- cubic Ba$_{2}$TiTaO$_{6}$ in Fm$\bar{3}$m: r2SCAN+rVV10 (remark: doubtful) density of states within about 0.4 eV of the Fermi energy 0.225 states/eV per atom
- triclinic Tl$_{2}$Pb$_{2}$Se$_{3}$ in P$\bar{1}$, mercury substitutional on thallium, 1/8 substitution: r²SCAN lattice parameter a 4.355 Å, length of lattice vector b 6.923 Å, c 7.549 Å, avg. dopant–NN distance (7 neighbors) 3.364 Å, change in average atomic volume -2.243 %
- Sr2H2BrI in P4mm, Te substituting for Br, 1 in 4: r2SCAN+D3(BJ) total spin magnetic moment of the cell 1 μB, maximum local spin moment 0.575 μB
- orthorhombic copper metasilicate in Pmma, arsenic substitutional on oxygen (2-fold site), 1/24 substitution: TM (remark: not the ground state) total spin magnetic moment of the cell 9 μB, maximum local spin moment 0.756 μB
- β-tungsten disilicide, magnesium substitutional on tungsten, 1/9 substitution: r2SCAN+SOC substitution energy 2.4 eV
- monoclinic hafnium trisulfide in P2$_{1}$/m, magnesium substitutional on hafnium, 25% Mg-doped: DSH (remark: doubtful: the cells may be in different spin or electronic states, so their differences needn't come from the stated change) calculated largest E$_{g}$ near the Fermi energy 2.546 eV, calculated E$_{LUMO}$ − E$_{HOMO}$ 2.546 eV [lab value: undoped HfS3 (monoclinic P2_1/m, P21/m): band gap 2.45 eV (single crystal, UV-VIS absorption)]
- ScHfIr2 in I4/mmm, (100) surface, 8.8 Å film: r²SCAN average nearest-neighbor distance 2.739 Å, z$_{max}$ − z$_{min}$ of the slab's atomic positions 7.107 Å, minimum interatomic distance 2.653 Å
- NbRhAu in I4mm, (110) surface, 11.9 Å film: r²SCAN density of states within about 0.2 eV of the Fermi energy 0.593 states/eV per atom
- rhombohedral Sr$_{2}$Rh$_{3}$Sn in R$\bar{3}$m, lead substitutional on tin, 1/4 substitution: rev-vdW-DF2 (remark: doubtful: it includes the strain energy of another functional's geometry) substitution energy 0.9 eV
- hexagonal ScPdGa in P$\bar{6}$2m: PET-OMat-S (machine-learned potential) minimum optical phonon frequency ω$_{min}$ at the Γ point (imaginary modes negative) 96.43 cm-1
- hexagonal ZrRhGa in P$\bar{6}$2m: r2SCAN+SOC (remark: doubtful: it includes the strain energy of another functional's geometry) ΔE$_{f}$ -0.9 eV atom⁻¹
- V2CrMn in Fm-3m, neutral N interstitial, 32-atom cell: LDA density of states within about 0.4 eV of the Fermi energy 0.697 states/eV per atom